compound  space group  system  functional  remark  result  experimental value
ordered PbS0.25Se0.25Te0.5  Pm, monoclinic  -  rSCAN  doubtful  directionally averaged hole effective mass (harmonic mean) 0.145 mₑ  -
ε-Ag2V4O11  C2/m  -1.5% uniaxial strain along [001]  GGA-PBE  doubtful  directionally averaged hole effective mass (harmonic mean) 1.990 mₑ  -
YSc2Ga2N5  R-3m, rhombohedral  -  RPBE  -  directionally averaged hole effective mass (harmonic mean) 0.641 mₑ  -
ordered AlAs0.5Sb0.5  Cm, monoclinic  -  mBJ  -  directionally averaged hole effective mass (harmonic mean) 0.276 mₑ  -
Ga2TeSe  P3m1  -  r²SCAN  -  directionally averaged hole effective mass (harmonic mean) 0.252 mₑ  -
K2NaGaP2  Ibam  +3% uniaxial strain along [010], other dimensions held  PBE+D4  doubtful  directionally averaged hole effective mass (harmonic mean) 0.496 mₑ  -
Cd2Be2ZnTe5  R3m, rhombohedral  -  GGA-PBEsol  -  directionally averaged hole effective mass (harmonic mean) 0.270 mₑ  -
HfWO5  I4mm, tetragonal  -  PW91  doubtful  directionally averaged hole effective mass (harmonic mean) 1.607 mₑ  -
ordered ZnS0.625Se0.375  P3m1, trigonal  +1% isotropic strain within the (0001) plane  GGA-PBEsol  -  directionally averaged hole effective mass (harmonic mean) 0.393 mₑ; energy relative to the unstrained structure 1.596 meV per atom; half-trace of the in-plane stress tensor (compression negative) 1.416 GPa  -
Li2SiWO6  P4/m  -  r²SCAN  doubtful  directionally averaged hole effective mass (harmonic mean) 2.376 mₑ  -
ZnSnO2  P4/nmm  at 16 GPa  rev-vdW-DF2  doubtful: the gap is so narrow that the bands may be inverted  directionally averaged hole effective mass (harmonic mean) 1.207 mₑ  -
ZnSnPbCl6  P312, trigonal  -  r²SCAN  doubtful  directionally averaged hole effective mass (harmonic mean) 0.692 mₑ  -
ordered Zr0.8Hf0.2O2  Immm, orthorhombic  -  r²SCAN  doubtful  directionally averaged hole effective mass (harmonic mean) 0.709 mₑ  -
InCrO3  Pna2_1, orthorhombic  +2.4% isotropic strain within the (100) plane  PW91  -  directionally averaged hole effective mass (harmonic mean) 2.394 mₑ; largest local spin magnetic moment μ_spin 2.793 μ_B  unstrained InCrO3 (Pnma): ordered moment 2.5 μB (for Cr, 1.5 K, neutron powder diffraction)
Pb2Sc2Te5  Cm  -  r2SCAN+rVV10  -  directionally averaged hole effective mass (harmonic mean) 0.272 mₑ  -
CaPbZr2O6  I-42m, tetragonal  in the unit cell of SrPbZr2O6  r²SCAN  -  directionally averaged hole effective mass (harmonic mean) 1.434 mₑ  -
Sn4Hf3GeN8  Pm, monoclinic  (100) biaxial strain, ε∥ = +1%, ε⊥ = 0  GGA-PBE  -  directionally averaged hole effective mass (harmonic mean) 0.645 mₑ  -
spinel ZnSc2O4  -  -  GGA-PBE  -  directionally averaged hole effective mass (harmonic mean) 0.950 mₑ  -
3R-MoSSe  R3m  -  GGA-PBE  -  directionally averaged hole effective mass (harmonic mean) 0.779 mₑ  -
GaB2As3  Imm2, orthorhombic  -  PW91  -  directionally averaged hole effective mass (harmonic mean) 0.200 mₑ  -
trirutile magnesium tantalate  -  -  GGA-PBEsol  -  directionally averaged hole effective mass (harmonic mean) 1.963 mₑ  -
Pb3CdTe4  R-3m, rhombohedral  -  LAK  -  directionally averaged hole effective mass (harmonic mean) 0.226 mₑ  -
GeSi6  R3m, rhombohedral  (0001) biaxial strain, ε∥ = +2%, ε⊥ = 0  GGA-PBEsol  -  directionally averaged hole effective mass (harmonic mean) 0.206 mₑ; energy relative to the unstrained structure 11.38 meV per atom; half-trace of the in-plane stress tensor (compression negative) 4.257 GPa  -
KLaTiO4  P4/nmm  +1.6% biaxial strain in the (001) plane  r²SCAN  doubtful  directionally averaged hole effective mass (harmonic mean) 5.355 mₑ  -